Crystal; Space group; Case; Theory; Remark; Calculated bandgap energy [eV]; observed
ZrSeTe; -; nanosheet, in-plane εxx = εyy = -3%; DFT-PBE; -; 0.00; -
AgTaO3; Pm-3m; -; GW (G₀W₀@PBE); -; 2.59; -
YScN₂; P4/mmm, #123; uniaxial strain ∥ [110]: +1.6%; PBE0; -; 1.69; -
P₂TeO₈; C2/m, #12; -; DFT (LDA); -; 0.94; -
2H-SnS₂; -; -; GW (G₀W₀@PBE); -; 1.97; band gap 2.28 eV (single crystal, 300 K, indirect, XPS and IPES)
La₂YLuO₆; Pm, #6; (100)-plane biaxial strain: +1.6%; hybrid DFT (HSE06); -; 5.37; -
Mg₃Zn₅Te₈; Pmm2, #25; Pmm2 configuration, 25% heteroatomic pairs; DFT (r2SCAN); -; 2.04; -
GeSi₃; P4̄m2, #115; -; HSE06@PBE; -; 0.89; -
GaNbSe₄; P2/m, #10; ε_biax = +1.6% in the (100) plane, all other strains zero; PBE+D3(BJ); -; 0.00; -
wurtzite InP; -; -; GW (G₀W₀@LDA); -; 1.04; InP (P63mc): band gap 1.42 eV (nanostructure, 300 K, photoluminescence)
MgZn2S3; P3m1; at 2 GPa; HSE06@PBE; -; 3.47; -
chalcopyrite ZnGeAs₂; -; -; mBJ; -; 1.12; band gap 1.15 eV
rutile TiO₂; P4₂/mnm, #136; (001)-plane biaxial strain: +3%; hybrid DFT (HSE06); -; 3.33; unstrained TiO2 (rutile, P42/mnm): band gap 3.0 eV (bulk)
InGa3Te4; P3m1; +1.5% uniaxial strain along [1-100]; TASK; -; 0.83; -
In₂GaYN₄; Pm, #6; -; DFT (r2SCAN); -; 1.03; -
TaWMo₂Se₈; Pmm2, #25; -; r2SCAN+rVV10; -; 0.00; -
SnGeO4; P21/c; -1.6% biaxial strain in the (001) plane; DFT-PBEsol; -; 1.27; -
WMoSe₄; -; nanosheet, in-plane εxx = εyy = +4%; revTPSS; -; 0.95; -
β-Sn₃N₄; -; -; SCAN; -; 0.58; Sn3N4 (γ, spinel, Fd-3m): band gap 1.55 eV
Ba₂TiTaO₆; P4/mmm, #123; same cell size and shape as Pb₂TiTaO₆; AM05; -; 0.00; -
NaLuTi2O6; Amm2; at 5 GPa; hybrid DFT (HSE06); -; 3.95; -
SnHfSSe₃; -; nanosheet; DFT-PBEsol; -; 0.00; -
cubic SrF₂; -; ε_biax = +1.5% in the (001) plane, all other strains zero; DFT-PBEsol; -; 6.45; -
CuPt-ordered GaAlAs₂; R3m, #160; -; GW (G₀W₀@PBE); -; 1.74; -
SrRu₂TiO₆; P4/mmm, #123; -; DFT (LDA); -; 0.00; -
WSiC2; P63mc; -1% biaxial strain in the (0001) plane; DFT-PBEsol; -; 0.00; -
Ga₂NAs; Cm, #8; same cell size and shape as Ga₂NP; DFT (LDA); -; 0.00; -
HfSiO₄; R3̄m, #166; -; hybrid DFT (HSE06); -; 5.33; HfSiO4 (amorphous): band gap 6.0 eV
Ga₄P₃N; Cm, #8; ε_biax = +2.4% in the (010) plane, all other strains zero; PBEsol+D3(BJ); -; 0.00; -
CsCl-type RuAl; -; uniaxial strain ∥ [111]: +2%, transverse dimensions constant; DFT-PBEsol; -; 0.00; unstrained RuAl (Pm-3m): band gap 0 eV (metallic, no gap)
MoSSe; P6₃mc, #186; uniaxial strain ∥ [11̄00]: +0.8%; GW (G₀W₀@PBE); doubtful; 1.18; MoSSe (P3m1): band gap 1.96 eV (film, 1 layer, 13 K, scanning tunnelling spectroscopy)
Mg₂CdZn₃O₆; P3m1, #156; ε_biax = +2% in the (112̄0) plane, all other strains zero; HSE06@PBE; -; 2.56; -